PET-OMat-S (machine-learned potential) run on Cu2InSbO6 [R3, rhombohedral] (remark: without LO-TO splitting) finished: highest phonon wavenumber at q = 0 (without LO–TO splitting) = 617 cm⁻¹
PET-OMAD-S (machine-learned potential) run on AgCu [Pmma, orthorhombic] (remark: without LO-TO splitting) finished: highest phonon wavenumber at q = 0 (without LO–TO splitting) = 213 cm⁻¹
r²SCAN run on BiOF [R-3m] (remark: without LO-TO splitting) finished: highest phonon wavenumber at q = 0 (without LO–TO splitting) = 496 cm⁻¹
r²SCAN run on Sc4As3Te [Cmmm, orthorhombic] (remark: without LO-TO splitting) finished: highest phonon wavenumber at q = 0 (without LO–TO splitting) = 280 cm⁻¹
GGA-PBEsol run on LaGe2TaO8 [I-4m2] (remark: without LO-TO splitting) finished: highest phonon wavenumber at q = 0 (without LO–TO splitting) = 863 cm⁻¹
HSE06+D3 run on LuHAt2 [P6_3/mmc, hexagonal] (remark: without LO-TO splitting) finished: highest phonon wavenumber at q = 0 (without LO–TO splitting) = 858 cm⁻¹
MACE-MPA-0 (machine-learned potential) run on HfV2C [Cmmm, orthorhombic] (remark: without LO-TO splitting) finished: highest phonon wavenumber at q = 0 (without LO–TO splitting) = 525 cm⁻¹
GGA-PBEsol run on MgNiCuZn [F-43m, cubic], at 10 GPa (remark: without LO-TO splitting) finished: highest phonon wavenumber at q = 0 (without LO–TO splitting) = 349 cm⁻¹
GGA-PBEsol run on TlAsF6 [R-3, rhombohedral], +3% biaxial strain in the (11-20) plane (remark: without LO-TO splitting) finished: highest phonon wavenumber at q = 0 (without LO–TO splitting) = 649 cm⁻¹
HSE run on LaNiO2 [P4/mmm] (remark: doubtful; without LO-TO splitting) finished: highest phonon wavenumber at q = 0 (without LO–TO splitting) = 555 cm⁻¹
GGA-PBEsol run on ScNi6P4 [P-6m2, hexagonal] (remark: without LO-TO splitting) finished: highest phonon wavenumber at q = 0 (without LO–TO splitting) = 423 cm⁻¹
r²SCAN run on BaRh2GaAs [I4mm, tetragonal], -0.5% biaxial strain in the (100) plane (remark: without LO-TO splitting) finished: highest phonon wavenumber at q = 0 (without LO–TO splitting) = 263 cm⁻¹
GGA-PBEsol run on BeZnGe2As4 [I-4], +1% uniaxial strain along [110], other dimensions held (remark: without LO-TO splitting) finished: highest phonon wavenumber at q = 0 (without LO–TO splitting) = 508 cm⁻¹
PET-OMAD-S+D3(BJ) (machine-learned potential) run on BiSbTe3 [P2/m, monoclinic], at 1.5 GPa (remark: without LO-TO splitting) finished: highest phonon wavenumber at q = 0 (without LO–TO splitting) = 160 cm⁻¹; vs expt.: BiSbTe3 (alloy, R-3m) at ambient pressure: highest zone-centre phonon 155.5 cm⁻¹ (Raman)
GGA-PBEsol run on HfCoZn [Cmcm] (remark: without LO-TO splitting) finished: highest phonon wavenumber at q = 0 (without LO–TO splitting) = 270 cm⁻¹
r²SCAN run on HfZrO4 [P-4m2], +1.5% shear strain between [001] and [110] (remark: without LO-TO splitting) finished: highest phonon wavenumber at q = 0 (without LO–TO splitting) = 667 cm⁻¹
PET-MAD-S 1.6 (machine-learned potential) run on SrCaNCl [P-6m2, hexagonal] (remark: without LO-TO splitting) finished: highest phonon wavenumber at q = 0 (without LO–TO splitting) = 484 cm⁻¹
GGA-PBEsol run on LiBSiS4 [I-4, tetragonal] (remark: without LO-TO splitting) finished: highest phonon wavenumber at q = 0 (without LO–TO splitting) = 662 cm⁻¹
HSE run on Ag2CdGeS4 [I-42m, tetragonal], +2% uniaxial strain along [100] (remark: without LO-TO splitting) finished: highest phonon wavenumber at q = 0 (without LO–TO splitting) = 378 cm⁻¹
HSE12 run on YZrB4 [P6/mmm, hexagonal] (remark: without LO-TO splitting) finished: highest phonon wavenumber at q = 0 (without LO–TO splitting) = 775 cm⁻¹
r²SCAN run on SiC [P3m1, trigonal], +3% uniaxial strain along [11-20], other dimensions held (remark: without LO-TO splitting) finished: highest phonon wavenumber at q = 0 (without LO–TO splitting) = 926 cm⁻¹; vs expt.: unstrained SiC (3-layer polytype, F-43m): highest zone-centre phonon 795 cm⁻¹ (Raman)
HSE run on TaCu2 [I4/mmm, tetragonal] (remark: without LO-TO splitting) finished: highest phonon wavenumber at q = 0 (without LO–TO splitting) = 219 cm⁻¹
r²SCAN run on V2Pd5Rh [I4/mmm, tetragonal] (remark: doubtful; without LO-TO splitting) finished: highest phonon wavenumber at q = 0 (without LO–TO splitting) = 255 cm⁻¹
MACE-MPA-0 (machine-learned potential) run on CsLi2As [R-3m, rhombohedral] (remark: without LO-TO splitting) finished: highest phonon wavenumber at q = 0 (without LO–TO splitting) = 414 cm⁻¹